Calculated properties

MoNiF$_{6}$ [#148] by r2SCAN -> ΔE$_{f}$ -2.54 eV atom⁻¹
HfPtSnS6 [Cm] by rev-vdW-DF2 -> ΔE$_{f}$ -0.88 eV atom⁻¹
Hf$_{2}$CuSb$_{3}$ [#115] by rev-vdW-DF2 -> ΔE$_{f}$ -0.32 eV atom⁻¹
Cu$_{7}$Ni$_{5}$ [#65] by HSE06 (remark: doubtful) -> ΔE$_{f}$ 0.02 eV atom⁻¹
NbBiBa$_{2}$O$_{6}$ [#146] by HSE06 (remark: doubtful: it includes the strain energy of another functional's geometry) -> ΔE$_{f}$ -2.48 eV atom⁻¹
β-SrSi$_{2}$ [#141] by PBEsol+SOC (remark: doubtful: it includes the strain energy of another functional's geometry) -> ΔE$_{f}$ -0.43 eV atom⁻¹; vs measured: formation enthalpy = -120.9 kJ/mol (298 K, Knudsen effusion mass spectrometry and weight loss)
W$_{3}$SnSe$_{8}$ [#44] by r2SCAN+rVV10 (remark: doubtful: it includes the strain energy of another functional's geometry) -> ΔE$_{f}$ -0.35 eV atom⁻¹
cassiterite (SnO$_{2}$) by MACE-MPA-0 (machine-learned potential) -> ΔE$_{f}$ -1.82 eV atom⁻¹; vs measured: formation enthalpy = -2.006 eV/atom (rutile)
L12 FeNi$_{3}$ [#221] by r2SCAN+rVV10 -> ΔE$_{f}$ -0.13 eV atom⁻¹
ZnCdMg$_{4}$S$_{6}$ [#10] by MACE-MPA-0 (machine-learned potential) -> ΔE$_{f}$ -1.10 eV atom⁻¹
Sn$_{2}$Cu$_{5}$In [#25] by HSE06 (remark: doubtful: it includes the strain energy of another functional's geometry) -> ΔE$_{f}$ 0.03 eV atom⁻¹
IrNiBaSi$_{2}$ [#119] by SCAN (remark: doubtful: it includes the strain energy of another functional's geometry) -> ΔE$_{f}$ -0.67 eV atom⁻¹